Simulation summary

formula; symmetry; case; functional; remark; result; experimental value
ordered Hg₀.₇₅Zn₀.₂₅Se; I-42m; -; hybrid DFT (HSE06); -; V/N 27.7 Å³/atom; -
white tin (elemental tin); -; -2% biaxial strain in the (110) plane; PET-OMAD-S (machine-learned potential); without LO-TO splitting; maximum zone-center phonon frequency (no LO-TO splitting) 133 cm^-1; unstrained Sn (beta-Sn, body-centred tetragonal, I41/amd): highest zone-centre phonon = 125.1 cm⁻¹ (300 K, Raman scattering)
Al₂MgGeO₆; R3; -; SevenNet-0+D3(BJ) (machine-learned potential); -; "elastic stiffness c44 105.0 GPa; Poisson's ratio νH in the Hill approximation 0.268; vL (polycrystal) 8.952 km s⁻¹; aggregate shear-wave velocity VS 5.040 km s⁻¹; ΘD (elastic) 798.3 K"; -
oxygen; P4₂/mnm; at 1.5 GPa; r2SCAN+D3(BJ); -; magnetic moment per atom 1.00 μ_B/atom; -
MgY3C; Pm-3m; +3% uniaxial strain along [110]; SevenNet-0 (machine-learned potential); -; lowest zone-center optical phonon frequency (negative if imaginary) 94.52 cm^-1; -
In4NP3; Amm2; -; DFT-PBEsol; -; V/N 22.7 Å³/atom; -
L10 manganese aluminum; -; -1% uniaxial strain along [100]; BEEF-vdW; without LO-TO splitting; maximum zone-center phonon frequency (no LO-TO splitting) 331 cm^-1; -
strontium yttrium niobate; C2/m; on the lattice of Sr2ScNbO6; hybrid DFT (HSE06); -; calculated band gap Eg 5.07 eV; unstrained Sr2YNbO6 (P21/c): band gap = 3.9 eV (powder, diffuse reflectance)
AuLu₂LiO₂Te₂; P-4m2; -; DFT-PBEsol; -; V/N 18.6 Å³/atom; -
RhLaP; P6₃/mmc; -; DFT (r2SCAN); -; "cell length a 4.119 angstrom; c 8.429 angstrom; density ρ 7.314 g cm⁻³; nearest-neighbor distance averaged over all atoms 2.645 angstrom"; -
RuIr2Si2; P-3m1; -; DFT (r2SCAN); -; formation enthalpy -0.59 eV atom⁻¹; -
Ti₂HfN; Cmmm; -; PET-OMat-S (machine-learned potential); -; bulk elastic modulus 140 GPa; -
Co3IrNi; Cm; -; r2SCAN+rVV10; doubtful: it includes the strain energy of another functional's geometry; energy relative to the composition-weighted average of Ir₄Ni and Co₄Ni in their I4/m forms 9.641 meV atom⁻¹; -
Ga₃B₂P₅; Imm2; -; DFT-PBEsol; -; bulk elastic modulus 107 GPa; -
ordered In₀.₇₅Ga₀.₂₅As₀.₇₅Sb₀.₂₅; Pmm2; -; PET-MAD-S 1.6 (machine-learned potential); -; formation enthalpy -0.32 eV atom⁻¹; -
AlPdMg₅; P4/mmm; -; PET-OMat-S (machine-learned potential); -; lowest zone-center optical phonon frequency (negative if imaginary) 117.5 cm^-1; -
SrRh2As2; I4/mmm; +3.6% uniaxial strain along [001]; rev-vdW-DF2; -; "density of states N(E) averaged over approximately EF ± 0.2 eV 0.560 states/eV per atom; strain energy per atom 3.536 meV atom⁻¹; uniaxial stress (tension positive) 1.807 GPa"; -
VRu₃Ta₂N₆; P-6m2; on the lattice of Ta2Nb3VN6; DFT (LDA); -; density of states N(E) averaged over approximately EF ± 0.4 eV 0.815 states/eV per atom; -
dimanganese nitride; Pnnm; -; DFT-PBEsol; -; "vL (polycrystal) 7.254 km s⁻¹; aggregate shear-wave velocity VS 3.926 km s⁻¹; ΘD (elastic) 621.0 K"; -
PdRuP; F-43m; -; SOGGA; -; V/N 13.9 Å³/atom; -
CaCs₂H₂F₂; I4/mmm; -; hybrid DFT (HSE06); -; "calculated minimum direct band gap 4.548 eV; directionally averaged hole effective mass (harmonic mean) 1.304 m₀; G_VRH 13.73 GPa; Young's modulus E in the Hill approximation 34.32 GPa; elastic stiffness c11 60.20 GPa; elastic stiffness c12 15.90 GPa"; -
In2AlBAs4; Amm2; -; TPSSh; -; V/N 23.1 Å³/atom; -
YInSc₂N₄; P2/m; -; PET-OMat-S (machine-learned potential); -; "G_VRH 110.0 GPa; Young's modulus E in the Hill approximation 272.2 GPa; Poisson's ratio νH in the Hill approximation 0.238; vL (polycrystal) 7.480 km s⁻¹; aggregate shear-wave velocity VS 4.388 km s⁻¹; ΘD (elastic) 620.6 K"; -
HgSb₂; I4₁22; -; DFT (r2SCAN); -; "density ρ 7.548 g cm⁻³; nearest-neighbor distance averaged over all atoms 2.868 angstrom; cell length a 8.703 angstrom; c 5.160 angstrom; mean Hg-site bond distance (CN = 4) 2.938 angstrom"; -
NbLa₂LiO₆; P2₁/c; +3% shear strain between [001] and [010]; hybrid DFT (HSE06); -; calculated band gap Eg 5.12 eV; -
ordered Mg₀.₂Hg₀.₆Zn₀.₂Te; R3m; -; SOGGA11; -; directionally averaged hole effective mass (harmonic mean) 0.187 m₀; -
ordered Zr₀.₅Ti₀.₅Te₂; P2/m; -; r2SCAN+D3(BJ); -; V/N 28.8 Å³/atom; -
Mg₂GeZn₂O₅; R3m; -; BEEF-vdW; -; calculated band gap Eg 0.87 eV; -
CuKCl₂; R-3m; +1% biaxial strain in the (0001) plane; WC; -; V/N 35.4 Å³/atom; -
La2Cd4Zn2GaSn; C222; -; LAK; doubtful: it includes the strain energy of another functional's geometry; formation enthalpy -0.26 eV atom⁻¹; -
NbAl2Mn3; P4/mmm; -; DFT (LDA); -; "density of states N(E) averaged over approximately EF ± 0.2 eV 0.969 states/eV per atom; spin polarisation in the vicinity of the Fermi level -73.18 %; highest spin magnetic moment among all atomic sites 1.727 μ_B"; -
Ga₃Ag₂Ta; P4mm; -; DFT-PBEsol; -; V/N 16.7 Å³/atom; -